DFT results

r2SCAN+D3(BJ) gives Nb₃S₅Se [P3m1] (remark: without LO-TO splitting) a highest zone-center phonon frequency of 395 cm-1. HSE06 predicts that BiTe [Fm-3m] has a volume of 33.1 Å³/atom. Experimentally, BiTe (Fm-3m) has a volume of 33.85 Å³/atom (diffraction). r2SCAN gives Li₂RbPS₄ [I4̄2m] a mean electron effective mass of 0.64 m_e. HSE06 predicts that NbNiIrPt [Pmmm] has a volume of 14.1 Å³/atom. LDA predicts that SrCaGe2 [Amm2] has a density of states within about 0.4 eV of the Fermi level of 0.415 states/eV per atom. r2SCAN gives Co₂FeSi [Fm3̄m] ([001] axis strained by -3.6%, remaining dimensions unchanged) (remark: without LO-TO splitting) a highest zone-center phonon frequency of 363 cm-1. HSE06 gives baddeleyite-type NbNO [P21/c] a calculated band gap of 2.73 eV. Experimentally, NbNO (P21/c) has a band gap of 2.1 eV (film). HSE06 predicts that Bi₂InSbSe₆ [Pm] has a highest zone-centre vibration of the computed cell of 205.5 cm⁻¹ and an energy of mixing from BiSbSe3 and BiInSe3 in the P21/m structure of 9.568 meV/atom. LAK gives CaCuTeF [P4/nmm] (+1.5% biaxial strain in the (001) plane, other dimensions held) a calculated band gap of 2.14 eV. PET-OMAD-S (machine-learned potential) gives Cu₂CdSiSTe₂Se [Cm] (shear strain of +3.6% between the [100] and [010] directions) a lowest optical phonon at the zone centre (negative if imaginary) of 40.48 cm⁻¹. PBEsol predicts that Sr₂Ru₂NiIrAs₄ [C222] ((010) in-plane biaxial strain of -3.6%, no out-of-plane cell relaxation) has a lowest optical phonon at the zone centre (negative if imaginary) of 22.90 cm⁻¹. HSE06 gives YSc₃Pd₄ [P4/mmm] a calculated band gap of 0.00 eV. HSE06 gives Ta₂Co₃Ru₃ [Fmmm] a bulk modulus of 290 GPa. LDA gives TiPtAu [P4/nmm] a density of states within about 0.2 eV of the Fermi level of 0.428 states/eV per atom. r2SCAN gives V₂Ru₃Zn [P4/mmm] a density of 9.746 g/cm³, a mean distance to the nearest neighbour of 2.543 Å and a mean distance from Zn to its 14 nearest neighbours of 2.785 Å. HSE06 predicts that CuBC₄N₄ (copper(I) tetracyanoborate) [P4̄3m] has a calculated band gap of 4.85 eV. PBEsol predicts that MgHg₂MnTe₄ [P4̄m2] (remark: not the ground state) has a lowest optical phonon at the zone centre (negative if imaginary) of 21.86 cm⁻¹. HSE06 gives KYO₂ [P6₃/mmc] a calculated band gap of 5.67 eV. PBEsol gives Mg₈SeSTe₆ [Pm] ([010] axis strained by +2%, remaining dimensions unchanged) a calculated smallest direct gap of 2.254 eV. HSE06 predicts that Sc₃CuIn₂ [P4/mmm] has a density of states within about 0.4 eV of the Fermi level of 0.464 states/eV per atom, a spin polarisation near the Fermi level of 9.85 % and a largest spin moment on one atom of 0.326 μB. PBEsol predicts that Nb₂MoRu [P4/mmm] has an elastic Debye temperature of 427.8 K. PBEsol gives Sc₅Y₃N₈ [P4mm] (remark: without LO-TO splitting) a highest zone-center phonon frequency of 608 cm-1. PBEsol predicts that MgCd₃S₄ [C2/m] (remark: without LO-TO splitting) has a highest zone-center phonon frequency of 276 cm-1. PBEsol+SOC predicts that Si₃GeSn₂ [I4̄m2] (biaxial ε∥ = +2%, (001) plane) has an energy relative to the unstrained cell of 6.545 meV/atom and a mean in-plane stress, positive in tension of 2.019 GPa. r2SCAN+SOC gives K2AuBr3Cl [Amm2] a formation energy of -1.35 eV/atom. LDA predicts that SrHfAu₂ [P4/mmm] (remark: doubtful) has a mean Fermi velocity of 3.910 10⁵ m/s. HSEsol predicts that Mg₂Zn₂STe₃ [Pmm2] has a calculated smallest direct gap of 2.004 eV. BEEF-vdW gives Pb₂P₂Te₅ [P3̄m1] (remark: doubtful: the gap is so narrow that the bands may be inverted) a hole mass (harmonic mean over directions) of 0.176 m_e. r2SCAN predicts that Li₂MgCdBiSb [Pmm2] has a highest zone-centre vibration of the computed cell of 312.9 cm⁻¹ and an energy of mixing from Li2MgCdBi2 and Li2MgCdSb2 in the P-4m2 structure of 2.261 meV/atom. r2SCAN gives ReCu4In [F-43m] (on the lattice of MnCu4In) (remark: without LO-TO splitting) a highest zone-center phonon frequency of 332 cm-1. HSE06 predicts that TiFeCoSi [F-43m] (on the lattice of CrFeCoSi) has a net magnetic moment of 0.25 μB/atom. In experiments on unstrained TiFeCoSi (F-43m), the saturation moment per atom is 0.3108 μB (magnetometry). r2SCAN predicts that BeLi₂Br₄ [I4̄2m] has a static dielectric constant of 4.6.